First-principles data

When TaNaO3 (Pnma) is measured, the band gap is 4.0 eV (perovskite, approximate). When orthorhombic perovskite TaNaO$_{3}$ (space group Pnma) is calculated with DFT (PBEsol), the computed energy band gap is 2.54 eV.
We ran HSE06@PBE on YInF6 (space group P4/mmm) (+1.5% biaxial strain in the (110) plane) and found that its computed energy band gap is 6.64 eV.
We ran LAK on CoP (space group P63/mmc) and found that its electronic density of states near the Fermi level (within about 0.2 eV) is 0.513 states/eV per atom and its mean Fermi velocity ⟨v$_{F}$⟩ is 5.421 10⁵ m/s.
We ran SevenNet-0 (machine-learned potential) on NiCo$_{2}$Fe (space group P4mm) (remark: without LO-TO splitting) and found that its maximum zone-center phonon frequency (no LO-TO splitting) is 285 cm^-1.
When MoZrTi$_{2}$S$_{8}$ (space group C2/m) is calculated with LAK, the electronic density of states near the Fermi level (within about 0.4 eV) is 0.376 states/eV per atom.
When ZnCd$_{3}$Te$_{2}$Se$_{2}$ (space group Cmm2) (+0.5% (010) biaxial strain) is calculated with PET-OMat-S (machine-learned potential), the strain-induced change in total energy is 0.352 meV atom⁻¹ and the average in-plane stress (tensile positive) is 0.357 GPa.
We ran GW (G0W0 from PBE) on SnSiO4 (space group Cmmm) and found that its computed energy band gap is 3.61 eV.
Measurements on unstrained Sn4Au (Aea2) find a volume of 24.84 Å³/atom (diffraction). When eta-Sn$_{4}$Au (space group Ccce) (-3.6% (100) biaxial strain) is calculated with DFT (PBE), the average volume per atom is 25.4 A^3/atom.
When Pt2Cu3Al5 (space group P4/mmm) is calculated with SevenNet-l3i5 (machine-learned potential), the average volume per atom is 13.8 A^3/atom.
When In$_{2}$Ca$_{2}$O$_{5}$ (space group Ima2) is calculated with MACE-MPA-0 (machine-learned potential), the ΔH$_{f}$ is -2.27 eV atom⁻¹.
When HgCd$_{3}$Se$_{4}$ (space group R$\bar{3}$m) is calculated with AM05 (remark: doubtful), the electronic density of states near the Fermi level (within about 0.2 eV) is 0.410 states/eV per atom.
We ran DFT (PBEsol) on AlGaP$_{2}$ (space group R3m) and found that its elastic stiffness c33 is 170.3 GPa and its elastic stiffness c44 is 43.26 GPa.
Experimentally, GaN (F-43m) has a highest zone-centre phonon of 552 cm⁻¹. We ran r²SCAN+rVV10 on GaN (space group P$\bar{6}$m2) (remark: without LO-TO splitting) and found that its maximum zone-center phonon frequency (no LO-TO splitting) is 740 cm^-1.
We ran PW91 on Ga4PAs3 (space group Cm) and found that its ΔH$_{f}$ is -0.38 eV atom⁻¹.
We ran r2SCAN meta-GGA on Al$_{3}$ScN$_{4}$ (space group Cc) (remark: doubtful: it includes the strain energy of another functional's geometry) and found that its ΔE relative to the Cm ordered structure (42% unlike pairs) is -9.467 meV atom⁻¹.
In experiments on SiC (P63mc), a = 3.079, c = 20.147 Å (8H). In experiments on SiC (alpha, P63mc), the density is 3.15 g/cm³ (single crystal). We ran DFT (PBEsol) on 8H-SiC (starting from P63mc structure 1) and found that its cell parameter a is 3.081 Å, its c-axis lattice parameter is 20.15 Å, its crystallographic density D$_{x}$ is 3.216 g/cm³, its mean NN distance is 1.887 Å and its shortest Si–X distance (X any atom) is 1.886 Å.
When GaScN$_{2}$ (space group R$\bar{3}$m) is calculated with DFT (PBE) (remark: doubtful: it includes the strain energy of another functional's geometry), the ΔH$_{f}$ is -0.92 eV atom⁻¹.
When ZnMgSSe (space group P3m1) (lattice fixed to that of CdZnSSe) is calculated with r²SCAN+rVV10, the directionally averaged hole effective mass (harmonic mean) is 0.454 m_e.
When NaLiMn2S4 (space group Pmm2) (+1% biaxial strain in the (001) plane, other dimensions held) is calculated with DFT (PBE) (remark: not the ground state), the mean NN distance is 2.470 Å, the minimum distance from Na to its nearest neighbors is 2.691 Å and the longest Na bond length in the first coordination shell is 2.875 Å.
We ran AM05 on hexagonal NiSe (space group P6$_{3}$/mmc) and found that its electronic density of states near the Fermi level (within about 0.2 eV) is 0.655 states/eV per atom and its mean Fermi velocity ⟨v$_{F}$⟩ is 4.026 10⁵ m/s.
When a sheet of BiSbI6 is calculated with DFT (PBE), the electron affinity χ is 4.02 eV.
When beta-quartz SiO$_{2}$ is calculated with SCAN (remark: doubtful: it includes the strain energy of another functional's geometry), the energy per atom referenced to the P1 structure is -37.46 meV atom⁻¹.
When Ru$_{2}$SrAs$_{2}$ (space group I4/mmm) (-3% [100] uniaxial strain, lateral dimensions fixed) is calculated with WC, the electronic density of states near the Fermi level (within about 0.2 eV) is 0.373 states/eV per atom.
When Pt$_{4}$YLaSi$_{4}$ (space group Cmmm) is calculated with DFT (PBEsol), the electronic density of states near the Fermi level (within about 0.2 eV) is 0.359 states/eV per atom.